Calculated properties

rVV10 predicts that ZrSn3Se8 (P-3m1, #164) has a volume of 27.0 Å3/atom.
MACE-MPA-0+D3(BJ) (machine-learned potential) gives SnGeCO6 (P312, #149) a volume of 9.3 Å3/atom.
In experiments on GeS (Pnma), the volume is 20.48 Å³/atom (diffraction). LDA gives cubic germanium(II) sulfide (Fm-3m, #225) a volume of 18.7 Å3/atom.
MACE-MPA-0 (machine-learned potential) predicts that Pt3Y2Ca (P4/mmm, #123) has a volume of 21.6 Å3/atom.